DFT results

Compound	Symmetry	measured	Method	Remark	Calculated band gap [eV]
orthorhombic CuScS$_2$	Pnma	CuScS2 (P3m1): band gap 2.05 eV (powder, diffuse reflection spectroscopy)	DD-r2SCANH with spin-orbit coupling	-	2.13
orthorhombic Nb$_2$NiS$_5$	Cmcm	-	r2SCAN+rVV10	-	0.00
hexagonal Tl$_3$(CO$_3$)F	P6$_3$/m	-	HSE06	-	3.57
monoclinic SrCaLaBiO$_6$	Pc	-	DD-RSH-CAM with spin-orbit coupling	-	5.23
tetragonal LaRuSi$_3$	I4mm	band gap 0 eV (a metal, no gap)	r2SCAN+rVV10	-	0.00
rhombohedral AlGeTe	R$\bar{3}$m	-	HSE06	-	1.30
rhombohedral ZnInGaO$_4$	R3m	ZnInGaO4 (phase not stated): band gap 3.4 eV	HSE06	-	2.99
tetragonal Ag$_3$InGa$_2$Se$_6$	I$\bar{4}$	-	HSE06	-	1.26
Si2BP	I-42d	-	r2SCAN	-	0.56
triclinic TmMoO$_4$	P$\bar{1}$	-	r2SCAN	4f levels left out	1.00
orthorhombic Th$_2$Cu$_2$Sn	Cmmm	-	r2SCAN	-	0.00
Sc4In2O9	P-3c1	-	DD-r2SCANH with spin-orbit coupling	-	6.39
Ti7Sn3O20	Cmmm	-	r2SCAN	-	2.11
trigonal Ba$_3$ZnNb$_2$O$_9$	P$\bar{3}$m1	-	r2SCAN	-	3.36
SrZn2O3	Pmn21	-	HSE06	-	3.25
rhombohedral AgTaWO$_6$	R3	-	DD-r2SCANH with spin-orbit coupling	-	3.12
orthorhombic Cs$_2$Li$_3$GaO$_4$	Ibam	-	r2SCAN	-	4.58
triclinic Li$_{10}$SiP$_2$S$_{12}$	P1	-	HSE06	-	3.80
malayaite (CaSnSiO$_5$)	-	-	HSE06	-	5.41
low kalsilite (KAlSiO$_4$)	-	-	r2SCAN	-	5.22
NbS2ICl	P-1	-	r2SCAN+rVV10	-	1.61
cubic La$_3$Sc$_5$O$_{12}$	Ia$\bar{3}$d	-	HSE06	-	5.23
LiGaS2	Pna21	optical gap 4.02 eV (at 80 K, from a Tauc plot of absorption, on a single crystal)	HSE06	-	4.25
NaSbClF3	Pbca	-	G0W0 with spin-orbit coupling	-	7.35